We ran DFT-PBEsol on ScGaO3 (P6_3/mmc) and found that its density is 4.932 g/cm³, its mean distance to the nearest neighbour is 1.966 Å, its lattice constant a is 3.286 Å, its lattice constant c is 11.72 Å and its mean distance from the Sc site to its 6 nearest neighbours is 2.134 Å. When AgAuCl4 (C2/c) ((001) plane strained biaxially by -1%) is calculated with r²SCAN+D3(BJ), the lattice constant a is 12.30 Å, the lattice constant b is 4.027 Å, the lattice constant c is 13.14 Å, the density is 5.135 g/cm³, the mean distance to the nearest neighbour is 2.370 Å and the shortest distance from Au to its first shell of neighbours is 2.305 Å. As measured, AgAuCl4 (C2/c) has b = 4.101 Å (on the paper's own axes). When SrN6 (Fddd) is calculated with TPSS (remark: doubtful: it includes the strain energy of another functional's geometry), the formation energy is -0.11 eV per atom. Measurements on it find a formation enthalpy of 8.8 kJ/mol, or 0.013 eV/atom (298 K). When NbP (Cmcm) is calculated with hybrid DFT (HSE06), the formation energy is -0.89 eV per atom. We ran PET-OMAD-S (machine-learned potential) on VRh2Ir (P4/mmm) and found that its formation energy is -0.43 eV per atom. We ran DFT (LDA) on ordered Ga2Te2.5Se0.5 (Cm) and found that its volume is 28.4 Å³ per atom. When LiNbO3-type ZnSnO3 ((11-20) plane strained biaxially by +3%) is calculated with DFT (r2SCAN), the volume is 11.6 Å³ per atom. When LuAs2O4Cl (P4/mmm) is calculated with r²SCAN+D3(BJ)-ATM, the electron effective mass is 0.27 electron masses. We ran DFT-PBEsol on Ca3Sn2PbSe6 (C2/m) and found that its shear modulus (Hill average) is 29.63 GPa, its Young's modulus (Hill average) is 75.11 GPa, its Poisson's ratio (Hill average) is 0.267, its longitudinal speed of sound in a polycrystal is 4.132 km/s, its transverse speed of sound in a polycrystal is 2.329 km/s and its elastic Debye temperature is 259.4 K. We ran hybrid DFT (HSE06) on VCo3Zn2 (P4/mmm) and found that its volume is 11.4 Å³ per atom. We ran vdW-DF-cx on TiAl2 (P6_3/mmc) (remark: doubtful: the average over energy may be far from the value at the Fermi level itself, and can even change the other way) and found that its density of states within about 0.4 eV of the Fermi level is 0.506 states/eV per atom. When In2Ga2N3Sb (R3m) (at 4 GPa) is calculated with DFT (r2SCAN), the volume is 16.8 Å³ per atom.